DFT results

formula & space group & case & method & remark & result & expt. \\
\hline
Pt$_{2}$NiGe$_{2}$ (platinum nickel germanide) & Amm2 & - & MACE-MPA-0 (machine-learned potential) & - & cell volume per atom 15.4 Å^3/atom & - \\
cinnabar-type HgSe & P3221 & +1% biaxial strain in the (0001) plane, other dimensions held & LDA & - & calculated direct band gap 0.643 eV & unstrained HgSe (F-43m): band gap = 0.0 eV (zero-gap material) \\
Sr$_{2}$NCl & R$\bar{3}$m & - & PET-MAD-S 1.6 (machine-learned potential) & - & heat of formation -1.71 eV/atom & - \\
tausonite (SrTiO$_{3}$) & - & P = 1.5 GPa & TASK & - & calculated energy gap 2.72 eV & SrTiO3 (cubic perovskite, Pm-3m) at ambient pressure: band gap = 3.2 eV \\
intermetallic Co$_{6}$PtNi & P4/mmm & - & PW91 & - & DOS within ~0.2 eV of E$_{F}$ 1.095 states/eV per atom; near-E$_{F}$ spin polarization -69.14 %; largest single-site spin moment (m$_{max}$) 1.732 Bohr magnetons & - \\
Sc$_{6}$AlN$_{7}$ (scandium aluminum nitride) & R$\bar{3}$m & - & GGA-PBEsol & - & cell volume per atom 10.7 Å^3/atom & - \\
HfFe2 & Fd-3m & - & GGA-PBEsol & - & cell volume per atom 13.5 Å^3/atom & - \\
Ni$_{4}$GePt & P$\bar{6}$m2 & at the lattice parameters of Ni$_{4}$GeSi & GGA-PBEsol & - & DOS within ~0.2 eV of E$_{F}$ 1.135 states/eV per atom & - \\
HfGe$_{4}$SiN$_{8}$ & C2/m & -1.5% uniaxial deformation along [001] & GGA-PBEsol & - & cell volume per atom 10.3 Å^3/atom & - \\
Ga$_{2}$AlSb$_{3}$ (gallium aluminum antimonide) & Pm & +1% uniaxial deformation along [001] & HSE06@PBE & - & calculated energy gap 0.86 eV & - \\
Pb4Zn2Se4TeS & Amm2 & - & MACE-MPA-0 (machine-learned potential) & - & heat of formation -0.41 eV/atom & - \\
Si$_{4}$GeCSn$_{2}$ & Cm & under biaxial strain of -0.75% in the (001) plane & r²SCAN & - & DOS within ~0.2 eV of E$_{F}$ 0.082 states/eV per atom; elastic strain energy 1.328 meV per atom; avg. in-plane stress (+ = tension) -1.297 GPa & - \\
tetragonal SrRuO$_{3}$ & I4/mcm & - & GGA-PBEsol & doubtful: it includes the strain energy of another functional's geometry & heat of formation -1.86 eV/atom & - \\
Y$_{2}$Ge$_{2}$Te$_{5}$ & P$\bar{3}$m1 & P$\bar{3}$m1 configuration, 43% heteroatomic pairs & PET-MAD-S 1.6 (machine-learned potential) & doubtful: it includes the strain energy of another functional's geometry & heat of formation -0.89 eV/atom & - \\
ordered GaP$_{0.4}$As$_{0.2}$Sb$_{0.4}$ & Cm & -4.5% uniaxial deformation along [001] & HSE06@PBE & - & calculated direct band gap 0.952 eV & - \\
ordered W$_{1.5}$Mo$_{0.5}$Ru & Amm2 & P = 16 GPa & GGA-PBEsol & - & cell volume per atom 14.3 Å^3/atom & - \\
ordered Hf$_{0.5}$Zr$_{0.5}$O$_{2}$ & P$\bar{4}$m2 & - & GGA-PBE & doubtful & direction-averaged hole mass m$_{h}$ (harmonic mean) 1.583 m_0 & - \\
ordered Cd$_{0.5}$Zn$_{0.5}$Se$_{0.5}$Te$_{0.5}$ & P3m1 & - & LDA & - & cell volume per atom 27.4 Å^3/atom & - \\
InI (indium iodide) & - & 2D sheet, uniaxial strain ε$_{yy}$ = +0.5%, y in-plane and ⊥ shortest lattice vector & GGA-PBE & - & lowest Γ-point phonon frequency excluding acoustic modes (imaginary reported as negative) 25.76 cm^-1 & - \\
Pt$_{8}$In$_{2}$Te (platinum indium telluride) & P4/mmm & under biaxial strain of -1.5% in the (001) plane & MACE-MPA-0 (machine-learned potential) & - & elastic strain energy 3.863 meV per atom; avg. in-plane stress (+ = tension) -2.444 GPa & - \\
rock salt ScN & Fm$\bar{3}$m & +1% uniaxial deformation along [001] & MACE-MPA-0+D3(BJ) (machine-learned potential) & - & cell volume per atom 11.3 Å^3/atom & unstrained ScN (Fm-3m): volume = 10.94 Å³/atom (diffraction) \\
LiFePO$_{4}$ & Pnma & under biaxial strain of -1% in the (001) plane & GGA-PBEsol & - & cell parameter a 10.13 Å; lattice parameter b 5.905 Å; lattice parameter c 4.712 Å; crystal density 3.719 g/cm³; average nearest-neighbor distance 1.691 Å; minimum distance from Li to its nearest neighbors 2.066 Å & LiFePO4 (Pnma): a = 10.336, b = 6.007, c = 4.695 Å (powder X-ray diffraction, on the paper's own axes); unstrained LiFePO4 (olivine, Pnma): density = 3.6 g/cm³ (theoretical (X-ray) density) \\
ordered In$_{0.375}$Ga$_{0.25}$Al$_{0.375}$N & P3m1 & uniaxial [11$\bar{2}$0] strain of +2.4%, laterally clamped & GGA-PBE & - & calculated energy gap 0.47 eV & - \\
ZnGeN2 & R3m & +1.6% biaxial strain in the (0001) plane, other dimensions held & PW91 & without LO-TO splitting & highest-frequency Γ mode without LO–TO splitting 705 cm^-1 & unstrained ZnGeN2 (Pna21): highest zone-centre phonon = 785.9 cm⁻¹ (single crystal, polarized micro-Raman) \\